DFT results

Crystal & Symmetry & Theory & Volume [Å³ per atom] & experiment \\
\hline
V2Be3B & Cmcm & r2SCAN & 9 & - \\
Ga1 Na1 O6 Si2 & C2/c, No. 15 & r2SCAN & 10 & volume 10.44 Å³/atom (diffraction) \\
Ge1 Mn1 V1 & Pmmn, No. 59 & r2SCAN & 14 & - \\
Sr2Ni2GeN & Immm & PBEsol & 19 & - \\
Be2 Lu2 O7 Si1 & P4̄2₁m, No. 113 & r2SCAN & 10 & - \\
Mn2IBrCl2 & R3m & r2SCAN+rVV10 & 26 & - \\
RuSbAs & Pmn21 & r2SCAN & 19 & - \\
CsAl(OH)4 & P4/n & PBE & 14 & - \\
B2 Co1 Cr1 O6 & R3̄, No. 148 & r2SCAN+U & 8 & - \\
Nb5Ir5Ga3As2 & I-4m2 & r2SCAN & 18 & - \\
cubic CsMnF₃ & - & r2SCAN+U & 16 & - \\
arsenopyrite-type RuAsS & - & r2SCAN & 16 & - \\
N1 Na3 Ni1 O2 & Cmc2₁, No. 36 & r2SCAN & 13 & - \\
Bi1 F6 K1 Pb1 & P6̄, No. 174 & PBE & 16 & - \\
KBiS2 & I41/amd & HSE06+D3 & 25 & KBiS2 (R-3m): volume 27.18 Å³/atom (293 K, diffraction) \\
Ac2 Mg1 Sb4 & Pccm, No. 49 & r2SCAN+rVV10 & 33 & - \\
Co3 Ta2 W2 & P6/mmm, No. 191 & r2SCAN & 14 & - \\
Bi1 F2 O1 Tl1 & Pnma, No. 62 & r2SCAN+rVV10 & 18 & - \\
Cs2AlF5 & P4/mmm & r2SCAN & 17 & Cs2AlF5 (Pmn21): volume 19.29 Å³/atom (295 K, diffraction) \\
Ra2VO3F3 & Cm & r2SCAN & 17 & - \\
As2 Fe1 Li1 Rb2 & P4̄m2, No. 115 & r2SCAN+rVV10 & 25 & - \\
Ag3SbS4 & I-42m & r2SCAN+rVV10 & 24 & - \\
Br2 F1 Mo1 & Pmmn, No. 59 & r2SCAN+rVV10 & 24 & - \\
Cs3 Cu1 O2 & P2₁/m, No. 11 & r2SCAN & 28 & - \\
ScTa4B4C & Immm & PBE & 12 & - \\
Cs2 Pb1 Sb4 Zn3 & C222, No. 21 & r2SCAN & 34 & - \\
Fe2NiPd4Au & P4/mmm & r2SCAN & 14 & - \\
Na2 O9 Pb4 V2 & C2, No. 5 & r2SCAN+U & 18 & - \\
Bi2 Cd1 S4 & C2/m, No. 12 & r2SCAN+rVV10 & 24 & - \\
B3 Co2 Mn1 & Pnma, No. 62 & r2SCAN & 8 & - \\
Fe1 H1 O2 & Cm, No. 8 & r2SCAN+U & 11 & Fe1 H1 O2 (Cmc21): volume 9.32 Å³/atom (diffraction) \\
Ga1 Lu1 Pd1 & P6̄2m, No. 189 & r2SCAN & 19 & - \\